Computed values

Mg2SO (space group P4/mmm) by GW (G0W0@PBE) -> calculated smallest direct gap 4.704 eV
Sc2InN3 (space group I4/mmm) by DFT-LDA -> volume 11.4 Å³/atom
La2BiAlO6 (space group P4/mmm) by DFT (PBE) (remark: doubtful) -> density of states within about 0.2 eV of the Fermi level 0.158 states/eV per atom
CdGa2Pb2 (space group Cmmm) by DFT (PBE) -> density of states within about 0.2 eV of the Fermi level 0.476 states/eV per atom
cubic BaZrO3 (space group Pm-3m), +1% uniaxial strain along [111], other dimensions held by HSE06@PBE -> calculated smallest direct gap 5.193 eV [experiment: unstrained BaZrO3 (cubic perovskite, Pm-3m): smallest direct gap = 4.86 eV (UV-visible transmittance)]
ZnInMnO4 (space group Imma) by PBE+U -> lattice constant a 5.999 Å, lattice constant b 6.256 Å, lattice constant c 9.197 Å
K3NaCr2O8 (space group P-3m1), +1% uniaxial strain along [0001] by DFT (PBEsol) -> mean transverse strain -0.188 %
V2W3 (space group C2/m), uniaxial [001] strain of +2.4% by DFT (PBEsol) (remark: doubtful) -> energy relative to the unstrained cell 5.533 meV/atom
BaCdBiF (space group P4/nmm), uniaxial [001] strain of -1% by PBE0@PBE -> calculated smallest direct gap 1.387 eV
HfZrTa2O8 (space group Pm), uniaxial [100] strain of -4.5% by rev-vdW-DF2 -> density of states within about 0.4 eV of the Fermi level 0.391 states/eV per atom
cadmium dichloride (space group R-3m), uniaxial [1-100] strain of +0.75% by HSE06@PBE -> calculated band gap 4.70 eV [experiment: unstrained CdCl2 (R-3m): band gap = 6.4 eV (single crystal, near-normal-incidence reflectance)]
rock-salt AgBr (space group Fm-3m), +0.5% biaxial strain in the (111) plane by WC (remark: doubtful) -> hole mass (harmonic mean over directions) 0.497 m_e [experiment: unstrained AgBr (Fm-3m): hole mass = 0.79 m_e (single crystal, polaron mass; one of two values from band anisotropy, cyclotron resonance)]